Calculated properties

K8ZnTl10 [P4/nnc] | r²SCAN | m_n* parallel to the (001) plane: 0.83 m0 | electron effective mass m_e* along the c direction: 0.40 m0
RhPdAl4 [C2/m] | r²SCAN | Rh–Al nearest-neighbor distance: 2.62 Å | Pd–Al nearest-neighbor distance: 2.67 Å
NbNi4Au [No. 216] | r²SCAN (remark: metallic, and in good metals electrons carry most of the heat) | bulk/shear modulus ratio: 2.24 | v_l: 5.61 km s⁻¹ | S-wave velocity V_S: 2.97 km s⁻¹ | Debye-averaged speed of sound: 3.32 km s⁻¹ | Debye temperature (Θ_D): 426 K | glass limit of κ_lat: 1.2 W m-1 K-1
Rb2HgPdF6 [No. 225] | HSE | computed direct band gap: 2.72 eV
LiMoO2(AsO4) [P21] | r²SCAN+SOC | SOC-induced valence-band spin splitting: 0.00 meV | CB spin splitting: 0.00 meV
La2CuAlSe5 [Cmc21] | r²SCAN | per-atom electron population of the occupied La(5d) states: 1.8 | per-atom electron population of the occupied La(4f) states: 0.2 | band center ε_4f − E_VBM of occupied La states: -1.75 eV | per-atom electron population of the occupied Cu(3d) states: 9.7 | band center ε_3d − E_VBM of occupied Cu states: -2.09 eV | per-atom electron population of the occupied Al(3p) states: 1.7
TlCe2CuS4 [No. 63] | r²SCAN | net magnetic moment μ: 0.00 μB/atom
C4H3FN2O2 [P21/c] | HSE | computed direct band gap: 4.47 eV | computed band gap including spin-orbit coupling: 4.41 eV
Mg2GaAl3 [R-3m] | r²SCAN | unscreened Drude plasma frequency ħω_p: 8.29 eV | minimum unscreened plasma energy over polarizations: 8.01 eV | lowest bulk plasmon energy: 14.03 eV | LSPR quality factor −ε′/ε″ (λ = 633 nm): 1.1 | total solar absorptance of an opaque surface: 16 % | T_vis of a 10 nm film: 10 %
La3Mg3Pd2In [No. 189] | r²SCAN | 11 component of the elastic stiffness tensor in Voigt notation: 77.6 GPa | 12 component of the elastic stiffness tensor in Voigt notation: 38.7 GPa | 13 component of the elastic stiffness tensor in Voigt notation: 47.5 GPa | 33 component of the elastic stiffness tensor in Voigt notation: 99.1 GPa | 44 component of the elastic stiffness tensor in Voigt notation: 32.3 GPa
Ca2MnPt7P3 [I-4m2] | r²SCAN | bulk modulus: 163 GPa
Mn3NiAl4 [No. 123] | r²SCAN | bandwidth of hyperbolic dispersion: 0.00 eV | mean imaginary dielectric constant ε₂ due to interband transitions at wavelengths of 800 to 2500 nm: 35
TlLuSe2 [No. 166] | r²SCAN+rVV10 | CBM effective mass: 0.82 m0
MgWIr2 [P4/mmm] | r²SCAN | E_form: -0.38 eV/atom
Mg5Pd4Cu [No. 123] | r²SCAN | D(E_F): 0.36 per eV per atom
CaYCuTe2S [No. 63] | r²SCAN | electron effective mass along [100]: 0.33 m0 | b-axis electron effective mass: 0.68 m0 | electron effective mass m_e* along the c direction: 0.85 m0
Sc4Ni5Al [No. 123] | r²SCAN | D(E_F): 0.58 per eV per atom
LaIrGa6 [No. 123] | r²SCAN | per-atom electron population of the occupied Ga(4s) states: 1.0 | gallium 4s band centre (filled states only, Fermi level at zero): -6.85 eV | per-atom electron population of the occupied Ga(4p) states: 2.0 | gallium 4p band centre (filled states only, Fermi level at zero): -3.67 eV
SrPd4CuIn2 [No. 166] | r²SCAN | interband imaginary permittivity ε″ at 3 eV: 7.0 | interband imaginary permittivity ε″ at 5 eV: 4.1
Na6PtF12 [No. 2] | HSE | computed band gap: 2.12 eV
Y2Pt4AuGa3 [P-4m2] | r²SCAN | absorption cross section per unit volume of a small sphere in water from 400 to 700 nm: 23 μm²/μm³ | absorption cross section per unit volume of a small sphere in water from 700 to 1350 nm: 5.0 μm²/μm³
Ca4PBr5 [No. 12] | r²SCAN+rVV10 | b-axis electron effective mass: 0.35 m0 | electron effective mass m_e* along the c direction: 0.44 m0 | m_e* (⊥ bc): 3.9 m0
gamma-TeO2 [No. 19] | HSE | computed direct band gap: 4.46 eV | computed band gap including spin-orbit coupling: 4.11 eV | computed E_g^dir (with SOC): 4.33 eV; vs experiment: TeO2 (alpha-TeO2 (paratellurite), P41212): smallest direct gap 3.79 eV (powder, diffuse reflectance spectroscopy); TeO2 (α, P41212): optical gap 3.75 eV
Co2Ni4Cu [No. 166] | r²SCAN | unscreened Drude plasma frequency ħω_p: 7.03 eV | minimum unscreened plasma energy over polarizations: 5.95 eV | lowest bulk plasmon energy: 11.45 eV | LSPR quality factor −ε′/ε″ (λ = 633 nm): 0.64 | total solar absorptance of an opaque surface: 27 % | T_vis of a 10 nm film: 22 %